Calculated properties

La4S2Br3 (P-3m1, No. 164) was studied in isotropic Eliashberg theory in r2SCAN, where its superconducting transition temperature from isotropic Eliashberg theory equals 1.1 K.
The (001) surface of Cu3TeSe2 (Imm2) was studied in r²SCAN, where its E_surf equals 0.33 J m-2.
Within r2SCAN+U, CaFeSn(PO4)3 (R3c) is found to have a ρ_calc of 3.50 g/cc and an energy above the convex hull of competing phases of -1 meV/atom.
CsFe4Se4 (Amm2, No. 38) was studied in r²SCAN, where its formation energy per atom equals -0.63 eV atom⁻¹.
Ca3Ti2O7 (Cmc21) was studied in HSEsol, where its net magnetic moment μ equals 0.00 μB/atom.
Within r²SCAN, the (101) surface of orthorhombic YF3 (Pnma) is found to have an E_surf of 0.65 J m-2.
CaTi2SnO6 (R3, No. 146) was studied in G0W0 with the Bethe-Salpeter equation (from r2SCAN) (remark: estimated for the indirect exciton, with the direct one at 2.77 eV), where its calculated optical band gap (G0W0-BSE) equals 2.65 eV.
Within r²SCAN, Sc3HfN4 (Cmmm, No. 65) is found to have a ρ_calc of 6.73 g/cc, an energy above the convex hull of competing phases of -4 meV/atom, a cohesive energy of the solid of 6.88 eV atom⁻¹ and a Fermi-level density of states of 0.15 per eV per atom.
Within r²SCAN, MgZr3N4 (Pm-3m, No. 221) (spin-orbit: if heavy) is found to have an electrical resistivity due to phonon scattering at 300 K in the direction of highest conductivity (r²SCAN plus any spin-orbit coupling correction) of 16.82 μΩ cm, a maximum-to-minimum directional resistivity ratio from r2SCAN with any spin-orbit coupling correction of 1.00, a phonon-limited resistivity at 77 K from the Ziman formula (r2SCAN, including any spin-orbit correction) of 1.33 μΩ cm, a (1/ρ)(dρ/dT) of the phonon-limited resistivity at 300 K in r2SCAN with any SOC correction of 0.447 % per K, an electron Drude lifetime τD at T = 300 K from r2SCAN, with spin–orbit correction if any of 7.3 fs and a plasma energy ħω_p calculated with r2SCAN, including any SOC shift of 6.32 eV.
Within PBEsol, V3GaB8 (P-6m2, No. 187) is found to have a B0 of 224 GPa.
Te4I (R-3m) was studied in rev-vdW-DF2, where its cell volume per atom equals 33.6 A^3/atom.
Within r²SCAN, La3Rh6Ir3SiB5 (P-62m) is found to have a net magnetic moment μ of 0.00 μB/atom.
YBC5 (Amm2, No. 38) was studied in r²SCAN, where its cell volume per atom equals 9.8 A^3/atom.
Ag2CdSiTe4 (I-4) was studied in HSE06+D3, where its calculated direct band gap equals 1.64 eV, its bandgap calculated with spin–orbit coupling (SOC) equals 1.40 eV, its ρ_calc equals 6.00 g/cc and its energy above the convex hull of competing phases equals 11 meV/atom.
ordered Zr0.5Ti0.5S3 (Pm, No. 6) was studied in r2SCAN+rVV10, where its largest principal value of the lattice thermal conductivity tensor at 300 K from r²SCAN with van der Waals interactions equals 11.2 W/mK.
MgTi2WN4 (P63/mmc) was studied in PBEsol, where its net magnetic moment μ equals 0.00 μB/atom.
Within r2SCAN+rVV10, Mg2Zn5Al2(Br2Cl)2(OH)14F4 (P-1, No. 2) is found to have a net magnetic moment μ of 0.00 μB/atom.
Within r²SCAN, HfGe (Pnma, No. 62) is found to have a cell volume per atom of 18.1 A^3/atom.
Mg2Fe3GeSi2N8 (P1, No. 1) was studied in r2SCAN+DMFT at 600 K with a fixed double counting, paramagnetic, with an assumed rate for phonons, where its electrical resistivity at 600 K from dynamical mean-field theory equals 2452 μΩ cm and its S(600 K) from paramagnetic DMFT equals -20 uV/K.
Within Boltzmann equation in r2SCAN+U, FeO (iron(II) oxide) (I-4m2, No. 119) (temperature: 300) is found to have a r2SCAN+U average phonon linewidth-to-frequency ratio at 300 K of 3.7 % and a relative contribution of phonon coherences to the lattice thermal conductivity at 300 K (BTE, r2SCAN+U) of 1.65 %.
Within r2SCAN+U, Fe3Ge2O8 (P21/c, No. 14) (remark: without scattering by spins) is found to have a κph,a (300 K, r2SCAN+U BTE) of 6.28 W/mK, a r2SCAN+U phonon thermal conductivity in the b direction at 300 K from the Boltzmann transport equation of 7.50 W/mK, a c-axis lattice thermal conductivity at 300 K from the Boltzmann transport equation with r2SCAN+U of 6.25 W/mK, a phonon thermal conductivity κph in the direction where it is highest, from the Boltzmann equation with r2SCAN+U at 300 K of 7.50 W/mK and a r2SCAN+U BTE mean phonon thermal conductivity at 300 K neglecting phonon-isotope scattering of 6.86 W/mK.
Within r2SCAN+U, La8Cu7O19 (P-1, No. 2) is found to have a formation energy per atom of -2.54 eV atom⁻¹.
Within r²SCAN, Pt4Zn3Ga (Pmmm, No. 47) is found to have a lowest principal value of ρe-ph at 300 K from the r2SCAN functional of 3.81 μΩ cm, a maximum-to-minimum directional resistivity ratio from the r²SCAN functional of 2.14, a r2SCAN electron-phonon resistivity at 77 K in the Ziman approximation of 1.12 μΩ cm, a temperature coefficient of resistivity (TCR) due to electron-phonon scattering at 300 K, calculated with r2SCAN of 0.345 % per K, an electron transport lifetime τtr at 300 K (Drude model, r2SCAN) of 18.8 fs and an intraband plasma energy at the r2SCAN level of 6.94 eV.
BiOF (Pbcm) was studied in r²SCAN, where its cell volume per atom equals 14.8 A^3/atom. In the lab, BiOF (P4/nmm) shows a volume of 14.66 Å³/atom (diffraction).